TiMo₃S₈ [P-6m2, no. 187] | r²SCAN+rVV10 (remark: doubtful: it includes the strain energy of another functional's geometry) | heat of formation: -1.1 eV/atom
gallium(II) sulfide (GaS), nanosheet | r2SCAN | electron affinity χ: 3.5 eV
MnIr [P4/mmm, no. 123] | PBE (remark: not the ground state) | longitudinal sound velocity vl (polycrystalline): 5.732 km s⁻¹ | transverse elastic wave velocity in the polycrystal: 3.420 km s⁻¹ | Debye temperature (elastic): 480.0 K
Ti₃SrBa₂O₉ [Cmmm, no. 65], +1.2% uniaxial deformation along [100] | r2SCAN (remark: doubtful) | harmonic mean of the directional hole effective masses: 1.202 m₀
Au₄Ru [R-3m, no. 166] | SevenNet-0 (machine-learned potential) | average volume per atom: 17 Å^3/atom
ordered GaP₀.₅As₀.₅ [P3m1, no. 156] | PBEsol | theoretical electronic band gap: 0.7 eV; vs observed: GaP0.5As0.5 (alloy, F-43m): band gap 2.0 eV (300 K)
MoNbN₂ [P-6m2, no. 187], +2% equibiaxial strain in (0001), other strain components zero | PBEsol | mean nearest-neighbour (NN) spacing: 2.192 angstrom | shortest Mo nearest-neighbour distance: 2.185 angstrom | longest Mo–X distance (X = first-shell neighbor): 2.185 angstrom
Ag₂Li [P-3m1, no. 164] | PET-OMAD-S (machine-learned potential) | average volume per atom: 16 Å^3/atom